## perovskite MnEuO3
HSEsol results
calculated band gap: 1.58 eV

## CdTm2S4 thiospinel, structure relaxed at the r²SCAN level
TASK results
remark: 4f levels left out
calculated band gap: 2.39 eV
measured: optical gap 2.4 eV (spinel, approximate, optical absorption)

## orthorhombic LaFeO3 (Pnma), on the r2SCAN+U structure
G₀W₀@r2SCAN+U results
calculated band gap: 3.79 eV

## FeSi-type OsSi, structure relaxed at the r²SCAN level
r2SCANh results
calculated band gap: 1.10 eV
measured: band gap 0.34 eV (direct)

## cubic Mg2Ge
BEEF-vdW results
calculated band gap: 0.31 eV
measured: band gap 0.54 eV (antifluorite, 298 K, indirect)

## LiAl(PO4)(OH) (P-1)
r2SCAN0 results
calculated band gap: 9.29 eV

## IrSb3 (Im-3), on the r2SCAN structure
DD-r2SCANH results
remark: without spin–orbit coupling, which may invert its bands
calculated band gap: 0.55 eV

## Ga2Na2GeS6 (#43), structure relaxed at the r²SCAN level
HISS results
calculated band gap: 4.43 eV
measured: band gap 3.1 eV (orthorhombic)

## macedonite (TiPbO3)
DFT-HSE06 results
calculated band gap: 3.21 eV

## YCl3 (#12)
vdW-DF3-opt2 results
calculated band gap: 4.40 eV

## In3Ru (#136), structure relaxed at the r²SCAN level
B3LYP results
calculated band gap: 0.97 eV

## AuCdCsS2 (#67)
B3LYP results
calculated band gap: 3.25 eV
measured: AuCdCsS2 (orthorhombic): band gap 3.06 eV

## AlVTe2O8 (P21/c)
HSEsol results
calculated band gap: 4.08 eV
measured: band gap 2.9 eV (UV-vis diffuse reflectance)

## K2Mo3O10 (C2/c)
DFT-HSE06 results
calculated band gap: 5.03 eV

## defect stannite In2HgTe4, at the r2SCAN+rVV10 geometry
QSGW with the vertex results
calculated band gap: 1.43 eV
measured: band gap 0.9 eV (defect stannite, single crystal, 300 K, direct, E perpendicular to c, electroreflectance)

## In6S7 (P21/m), on the r2SCAN structure
evGW0 results
calculated band gap: 1.14 eV
measured: band gap 0.64 eV (single crystal, electrical conductivity and Hall coefficient against temperature)